[r2SCAN meta-GGA] BaPtAs2 in Cmcm: crystal density = 8.52 g/cm^3, E_compound − E_competing phases = 26 meV/atom, cohesive energy = 4.33 eV/atom, Fermi-level density of states = 0.32 per eV per atom
[AMSET without the carriers' screening of phonons (r²SCAN's bands fitted to HSE06's, with spin-orbit coupling)] Li2GeS3 in Cmc21: electron mobility at 600 K (AMSET) = 7 cm² V⁻¹ s⁻¹, AMSET power factor at 600 K and optimal electron doping = 5.0 μW/(cm K²), Seebeck coefficient calculated with AMSET at 600 K and an electron concentration of 10¹⁹ cm⁻³ = -432 uV/K, zT_max (n-type, 600 K, assumed κ_lat) = 0.27, AMSET-calculated n-type mobility at 600 K along the axis with the second-highest mobility = 7 cm² V⁻¹ s⁻¹, inverse electron lifetime due to polar phonons in the impurity-free crystal at 600 K = 237.8 per ps
[r2SCAN meta-GGA] calcite-type ScBO3: Debye-averaged speed of sound = 5.50 km s⁻¹, maximum sound velocity over all directions = 10.38 km s⁻¹, lowest elastic wave velocity along any direction = 4.23 km s⁻¹, polycrystalline specific acoustic impedance ρv_L = 31.6 MRayl, Cahill's glass limit of the phonon thermal conductivity at room temperature = 1.57 W/(m K)
[Boltzmann equation in PET-MAD, on a structure that the potential relaxed and DFT didn't] BaTa4O6 in P4/mmm, temperature: 300 (remark: without scattering by electrons; metallic, and in good metals electrons carry most of the heat; the lattice part leaves out scattering by electrons, so may be too high): phononic thermal conductivity κph parallel to the crystallographic b axis at room temperature from the BTE with a machine learning potential (MLP) = 13.01 W/(m K), lattice thermal conductivity along the c axis at room temperature (BTE, MLIP) = 6.67 W/(m K)
[r2SCAN meta-GGA] TaW7 in P4/mmm: G-modulus = 146 GPa, Young's modulus = 377 GPa
[r²SCAN, at 300 K with vibrations] Ti3AlC2 in P63/mmc: r2SCAN volume at room temperature including vibrational effects = 12.79 Å³/atom
[r2SCAN meta-GGA] Eckstrom–Adcock carbide (Fe7C3) in P63mc, (10-10)-oriented surface: electron work function = 4.1 eV
[r2SCAN meta-GGA] MgZn2Se3 in Cc: Debye-averaged speed of sound = 2.57 km s⁻¹, maximum sound velocity over all directions = 4.82 km s⁻¹, lowest elastic wave velocity along any direction = 1.80 km s⁻¹, polycrystalline specific acoustic impedance ρv_L = 20.4 MRayl, Cahill's glass limit of the phonon thermal conductivity at room temperature = 0.58 W/(m K)
[DFT (PBEsol)] delta-WN: magnetic moment per atom = 0.0 μB/atom
[rev-vdW-DF2] BaZnF4 in Cmc21: magnetic moment per atom = 0.0 μB/atom
[r2SCAN meta-GGA] wadeite-type Rb2ZrSi3O9: formation energy = -3.1 eV/atom
[r2SCAN meta-GGA] Ni2Ga3 in P-3m1: product λ⟨ω²⟩ of EPC constant and mean square phonon frequency in r2SCAN, with any SOC correction = 80 meV², α²F-weighted log-average phonon energy from r2SCAN, including any correction for SOC = 18.7 meV, pair-breaking current density in the absence of defects = 0.00 MA/cm²
[perturbation theory (r²SCAN)] Rb2Mg2S3 in C2/m: optical dielectric constant (AMSET input) = 3.4
[HSE06 with spin-orbit coupling where it matters, over all directions] Tl2Hg3Te4 in C2/c: electron effective mass m* = 0.19 m0
[DFT (PBEsol)] Sc2In2Se in R-3m: crystal density = 5.72 g/cm^3, E_compound − E_competing phases = 162 meV/atom, Fermi-level density of states = 0.66 per eV per atom
[Boltzmann equation in r²SCAN+rVV10] chalcopyrite BeSnAs2: coherence fraction κC/(κP + κC) at room temperature from r2SCAN BTE calculations = 0.00 %, lattice thermal conductivity anisotropy ratio κ_max/κ_min at room temperature (BTE, r2SCAN) = 1.14, lattice thermal conductivity along the least conductive direction at room temperature (BTE, r2SCAN) = 23.02 W/(m K), mean phonon Γ/ω at room temperature (r2SCAN BTE) = 0.30 %, average κ_lat (r2SCAN+vdW, 300 K) = 25.2 W/(m K)
[HSE06+D3] BaSnS3 in Pnma: formation energy = -1.4 eV/atom
[r2SCAN meta-GGA] Sc5SbTe4 in Immm: average volume per atom = 25 Å³/atom
[r2SCAN meta-GGA] RbLiMoO4 (31-1) in Cc: surface energy per unit area = 0.4 J/m2
[HSE06+D3] hexagonal GaTe in P63/mmc: theoretical Eg^dir = 1.46 eV, crystal density = 5.69 g/cm^3, E_compound − E_competing phases = 7 meV/atom; vs measured: GaTe (P63/mmc): smallest direct gap 1.45 eV (film, optical transmission); GaTe (monoclinic, C2/m): density 5.44 g/cm³
[r2SCAN meta-GGA] CuZn3InS5 in C2221: electronic dielectric permittivity εel (r2SCAN meta-GGA) = 6.28
[the Boltzmann equation for a metal (r²SCAN, scaled by Ziman's formula, with PBEsol's spin-orbit correction)] alpha-Ta: ρph(77 K) from Ziman's formula (r2SCAN, with any SOC correction) = 2.85 micro-ohm cm
[r2SCAN meta-GGA] Ag2ZnSiSe3S (001) in Cm (remark: may be polar): surface energy per unit area = 1.0 J/m2
[r²SCAN+rVV10] monoclinic NbTe2: mean linear thermal expansion coefficient at room temperature within the full quasi-harmonic approximation (r2SCAN) = 16.6 ppm/K, r²SCAN fraction of the positive part of CTE(300 K) compensated by modes with γi < 0 = 0.00 %, product of the modulus of elasticity E and the squared mean coefficient of linear thermal expansion at room temperature from r2SCAN with van der Waals corrections = 13.3 J/(m³ K²)